Computed values

## MgBaPF in P4/nmm, tetragonal
HSE06 results
computed lowest direct bandgap: 2.46 eV
computed band gap with SOC: 2.43 eV
density ρ: 3.96 g/cm3
energy relative to competing phases: -18 meV atom⁻¹

## tri-alpha-PbO2-type zinc tantalate
r2SCAN results
computed lowest direct bandgap: 4.38 eV
experiment: band gap 4.36 eV

## Zn₂Li₃SbO₆ in C2/m, monoclinic
HSE06 results
computed lowest direct bandgap: 4.71 eV
computed band gap with SOC: 4.55 eV

## RbAu in Cmcm
HSE06 results
computed lowest direct bandgap: 0.34 eV
computed band gap with SOC: 0.31 eV

## V₆Ba₁₀O₂₅ in P6̄, hexagonal
HSE06 results
computed lowest direct bandgap: 3.68 eV

## AgBiCuSbS4 in Pmn21
HSE06 results
computed lowest direct bandgap: 1.63 eV

## Ca₂PbO₄ (calcium plumbate) in Pbam, orthorhombic
HSE06 results
computed lowest direct bandgap: 3.13 eV
computed band gap with SOC: 2.88 eV
density ρ: 6.06 g/cm3
energy relative to competing phases: -34 meV atom⁻¹
experiment: band gap 2.94 eV (orthorhombic, powder)

## GeSi₁₁As in Cm, monoclinic
HSE06 results
computed lowest direct bandgap: 0.82 eV
computed band gap with SOC: 0.71 eV
density ρ: 2.82 g/cm3
energy relative to competing phases: 34 meV atom⁻¹

## Bi₂O₃ (bismuth(III) oxide) in R3, rhombohedral
HSE06 results
computed lowest direct bandgap: 3.24 eV
experiment: Bi2O3 (β, tetragonal, P-421c): band gap 2.58 eV

## Al₂MnO₅ in Cmcm, orthorhombic
HSE06 results
computed lowest direct bandgap: 2.71 eV

## Sc4Nb4F27 in P-1
r2SCAN results
computed lowest direct bandgap: 0.38 eV

## Pa₃Ho₃Ce₂O₁₆ in Im3̄m, cubic
HSE06 results
remark: 4f levels left out
computed lowest direct bandgap: 3.62 eV

## ErCuO2 in P63/mmc
HSE06 results
remark: 4f levels left out
computed lowest direct bandgap: 4.08 eV

## V₈Sn₂PaGdO₂₈ in P1̄, triclinic
HSE06 results
computed lowest direct bandgap: 4.20 eV

## YDy₃Se₆ in R3̄, rhombohedral
HSE06 results
remark: 4f levels left out
computed lowest direct bandgap: 3.06 eV
computed band gap with SOC: 2.93 eV

## ScGdO₂ in R3̄m, rhombohedral
HSE06 results
computed lowest direct bandgap: 0.84 eV

## GaBF₄ in P2₁3, cubic
r2SCAN results
computed lowest direct bandgap: 5.65 eV

## Bi2W2O9 in Pbcn
HSE06 results
computed lowest direct bandgap: 3.64 eV

## Cs₂O (caesium oxide) in P6₃/mmc, hexagonal
HSE06+D3 results
computed lowest direct bandgap: 2.95 eV
computed band gap with SOC: 2.33 eV
density ρ: 5.23 g/cm3
energy relative to competing phases: 93 meV atom⁻¹
experiment: Cs2O (R-3m): smallest direct gap 2.2 eV (powder, 4.2 K, optical absorption), band gap 2.0 eV; Cs2O (hexagonal, R-3m): density 4.65 g/cm³ (298 K)

## GaGe₃As₄ in P4₃32, cubic
HSE06 results
computed lowest direct bandgap: 1.45 eV

## B₃ON₂F in Pnma, orthorhombic
HSE06 results
computed lowest direct bandgap: 6.35 eV

## Al₄Ga₂AuCu₅O₁₂ in P2/m, monoclinic
HSE06 results
computed lowest direct bandgap: 2.87 eV

## Tc₂NiO₈ in P2₁3, cubic
r2SCAN+U results
computed lowest direct bandgap: 3.47 eV

## Cs3InO3 in P21/c
HSE06 results
computed lowest direct bandgap: 3.62 eV
density ρ: 5.19 g/cm3
energy relative to competing phases: -16 meV atom⁻¹